DFT results

1. NaNiO6I in P312, neutral Ni interstitial, 27-atom cell: HSE calculated widest gap in the density of states around E$_{F}$ 2.352 eV, calculated ε(lowest unoccupied) − ε(highest occupied) 2.352 eV, total spin moment per cell 4 μ_B, maximum spin magnetic moment on a single atom 0.884 μ_B
2. Na$_{2}$PtSe$_{2}$ in Cmc2$_{1}$: GW (G₀W₀@HSE06) calculated widest gap in the density of states around E$_{F}$ 2.311 eV, calculated ε(lowest unoccupied) − ε(highest occupied) 2.311 eV
3. M-YTaO$_{4}$ in C2/c, palladium dopant on an yttrium site, 1 in 4: HSE calculated widest gap in the density of states around E$_{F}$ 2.244 eV, calculated ε(lowest unoccupied) − ε(highest occupied) 2.244 eV, total spin moment per cell 1 μ_B, maximum spin magnetic moment on a single atom 0.652 μ_B [measured: undoped YTaO4 (C2/c): optical gap = 5.0 eV (single crystal, absorption edge from Tauc plots of polarized transmittance)]
4. Cd$_{3}$ZnSe$_{2}$Te$_{2}$ in Pm, chlorine dopant on a selenium site (next to 3 Cd and 1 Zn), 1 in 8: HSE calculated widest gap in the density of states around E$_{F}$ 1.177 eV, calculated ε(lowest unoccupied) − ε(highest occupied) 0.000 eV
5. Rb$_{2}$Ti$_{6}$O$_{13}$ in C2/m, neutral missing oxygen atom (site 3 of 7), 42-atom cell: RS-DDH calculated widest gap in the density of states around E$_{F}$ 2.819 eV, calculated ε(lowest unoccupied) − ε(highest occupied) 1.318 eV, total spin moment per cell 2 μ_B, maximum spin magnetic moment on a single atom 0.506 μ_B
6. YInSe3 in P3m1: SCAN+rVV10 calculated widest gap in the density of states around E$_{F}$ 0.957 eV, calculated ε(lowest unoccupied) − ε(highest occupied) 0.957 eV
7. LiNbO3-type ZnTiO$_{3}$ in R3c, tantalum dopant on a titanium site, 1 in 14: r2SCAN+D3(BJ) calculated widest gap in the density of states around E$_{F}$ 3.184 eV, calculated ε(lowest unoccupied) − ε(highest occupied) 0.000 eV [measured: undoped ZnTiO3 (R-3): band gap = 3.1 eV]
8. Cd$_{2}$HgZnTe$_{4}$ in Amm2, bismuth dopant on a tellurium site (next to 2 Cd and 2 Hg), 1 in 16: HSE (remark: doubtful) calculated widest gap in the density of states around E$_{F}$ 0.520 eV
9. Bi3NbO7 in C2221, neutral O vacancy (site 3 of 5), 44-atom cell: HSE (remark: doubtful) calculated widest gap in the density of states around E$_{F}$ 1.343 eV
10. InAl$_{2}$As$_{3}$ in P1, neutral missing indium atom (site 2 of 2), 24-atom cell: TPSS calculated widest gap in the density of states around E$_{F}$ 0.959 eV, calculated ε(lowest unoccupied) − ε(highest occupied) 0.000 eV
11. AgAuAl$_{2}$O$_{4}$ in P$\bar{6}$m2: HSE calculated widest gap in the density of states around E$_{F}$ 1.635 eV, calculated ε(lowest unoccupied) − ε(highest occupied) 1.635 eV
12. InGaS3 in P61: LDA calculated widest gap in the density of states around E$_{F}$ 1.917 eV, calculated ε(lowest unoccupied) − ε(highest occupied) 1.917 eV [measured: band gap = 2.73 eV (imaging spectroscopic ellipsometry)]